Simulation summary

[a hydrogen-like model (on r²SCAN's band mass)] monoclinic Ba6Ge2O [P2_1/c], H_{i} (remark: a hydrogen-like estimate): defect's donor level by HSE06, below the conduction-band bottom = 0.01 eV, defect's deepest level by HSE06, from the nearer band edge = 0.01 eV
[r2SCAN] orthorhombic Zr3CuS [Cmcm]: shear modulus = 42 GPa, Young's modulus = 114 GPa
[r2SCAN] (110) cubic SrCd surface [Pm-3m] (remark: on (110), N next to Sr, H to Cd and Sr): barrier to splitting gaseous NH3 in r2SCAN = 0.38 eV, barrier to splitting adsorbed NH3 in r2SCAN = 1.07 eV, transition-state energy for splitting NH3 in r2SCAN = 0.378 eV, energy of NH3's fragments side by side in r2SCAN = -1.05 eV
[HSE06] In7AlP8 [F-43m]: calculated band gap with spin-orbit coupling = 1.67 eV
[r2SCAN] orthorhombic Hf5Sn2 [Cmcm]: magnetic moment = 0.00 μB/atom
[r2SCAN] HfNiAu [I4mm], (001) surface, no spin: surface energy = 2.07 J/m2
[r2SCAN] orthorhombic Ta3CAs [Cmcm], no spin: volume = 14.7 Å³/atom
[r2SCAN] monoclinic Ca2MgWO6 [P2_1/c]: volume = 11.5 Å³/atom [expt.: volume 11.60 Å³/atom (293 K, diffraction)]
[r²SCAN+rVV10] (102) tetragonal NaSrMo2O6 surface [P4/mmm]: surface energy = 1.54 J/m2
[HSE06] monoclinic Cu2GeTeS2 [Cc]: calculated least direct gap = 0.51 eV
[r2SCAN] Zr4NbGa3 [I4/mcm], (111) surface: surface energy = 1.92 J/m2
[r²SCAN+rVV10] cubic ordered CdTe0.25Se0.75 [P-43m], Cu_{i} (remark: may include the filling of a band): binding energy of one added Cu atom = -1.83 eV